Simulation summary

At the DFT-r2SCAN level, NaKSO4 in P3m1 (remark: without LO-TO splitting) shows a highest zone-center phonon of 1212 cm⁻¹. According to r²SCAN+rVV10, Li2Si5O11 in C2 (remark: without LO-TO splitting) has a highest zone-center phonon of 1251 cm⁻¹. At the DFT-r2SCAN level, CaLiBO3 in P63/m (remark: without LO-TO splitting) shows a highest zone-center phonon of 1228 cm⁻¹. According to DFT-r2SCAN, TiGeO4 in I-4m2 (remark: without LO-TO splitting) has a highest zone-center phonon of 762 cm⁻¹. According to r²SCAN+rVV10, NbO4Cl in P21/m (remark: without LO-TO splitting) has a highest zone-center phonon of 933 cm⁻¹. According to DFT-r2SCAN, CdSbSe2I in C2/m (remark: without LO-TO splitting) has a highest zone-center phonon of 220 cm⁻¹. According to r²SCAN+rVV10, BeKPO4 in Pna21 (remark: without LO-TO splitting) has a highest zone-center phonon of 1216 cm⁻¹. At the r²SCAN+rVV10 level, K2SrBe2F8 in R-3m (remark: without LO-TO splitting) shows a highest zone-center phonon of 857 cm⁻¹. At the DFT-r2SCAN level, NaTe2O6 in P2 (remark: without LO-TO splitting) shows a highest zone-center phonon of 765 cm⁻¹. According to r²SCAN+rVV10, ZrTeS2 in P21/m (remark: without LO-TO splitting) has a highest zone-center phonon of 335 cm⁻¹. According to DFT-r2SCAN, Cu4BaS3 in Cmcm (remark: without LO-TO splitting) has a highest zone-center phonon of 309 cm⁻¹. According to DFT-r2SCAN, PaYPoO6 in Cmcm (remark: without LO-TO splitting) has a highest zone-center phonon of 648 cm⁻¹. At the DFT-r2SCAN level, HfBaF6 in R-3 (remark: without LO-TO splitting) shows a highest zone-center phonon of 595 cm⁻¹. According to DFT-r2SCAN, jadeite (AlNaSi2O6) in C2/c (remark: without LO-TO splitting) has a highest zone-center phonon of 1084 cm⁻¹. According to r²SCAN+rVV10, stillwellite-type SrBPO5 (remark: without LO-TO splitting) has a highest zone-center phonon of 1214 cm⁻¹. According to DFT-r2SCAN, AlGaIn2P4 in I-4 (remark: without LO-TO splitting) has a highest zone-center phonon of 431 cm⁻¹. At the DFT-r2SCAN level, Tb3CuSnSe7 in P63 (remark: without LO-TO splitting) shows a highest zone-center phonon of 259 cm⁻¹. Measurements on BaO (Fm-3m) find a highest zone-centre phonon of 146 cm⁻¹ (infrared TO mode). At the DFT-r2SCAN level, rocksalt BaO (remark: without LO-TO splitting) shows a highest zone-center phonon of 103 cm⁻¹. At the DFT-r2SCAN level, AlBO3 in Imm2 (remark: without LO-TO splitting) shows a highest zone-center phonon of 1522 cm⁻¹. According to r²SCAN+rVV10, KNaAl2Se4 in I422 (remark: without LO-TO splitting) has a highest zone-center phonon of 411 cm⁻¹. At the DFT-HSE06 level, tetragonal perovskite CaRbF3 (remark: without LO-TO splitting) shows a highest zone-center phonon of 450 cm⁻¹. According to DFT-r2SCAN, Ti3Rb2O7 in C2/m (remark: without LO-TO splitting) has a highest zone-center phonon of 899 cm⁻¹. At the DFT-r2SCAN level, Cu2SiSe3 in Cc (remark: without LO-TO splitting) shows a highest zone-center phonon of 429 cm⁻¹. At the r²SCAN+rVV10 level, ZnCrO4 in Cmcm (remark: without LO-TO splitting) shows a highest zone-center phonon of 985 cm⁻¹. According to DFT-HSE06, LiMgAsO4 in Pnma (remark: without LO-TO splitting) has a highest zone-center phonon of 923 cm⁻¹. According to DFT-PBEsol, NaGeBr3 in R3c (remark: without LO-TO splitting) has a highest zone-center phonon of 196 cm⁻¹. At the DFT-HSE06 level, Rb2KSc(BO3)2 in P-3m1 (remark: without LO-TO splitting) shows a highest zone-center phonon of 1190 cm⁻¹. According to DFT-r2SCAN, BAsO3 in P213 (remark: without LO-TO splitting) has a highest zone-center phonon of 1396 cm⁻¹. At the r²SCAN+rVV10 level, Rb6ZnTe4 in P63mc (remark: without LO-TO splitting) shows a highest zone-center phonon of 142 cm⁻¹. According to DFT-r2SCAN, AlBr2O6Cl in P1 (remark: without LO-TO splitting) has a highest zone-center phonon of 837 cm⁻¹. According to DFT-r2SCAN, KTaOF4 in Immm (remark: without LO-TO splitting) has a highest zone-center phonon of 642 cm⁻¹. At the r²SCAN+rVV10 level, RhSi3SbAs2 in Cm (remark: without LO-TO splitting) shows a highest zone-center phonon of 438 cm⁻¹.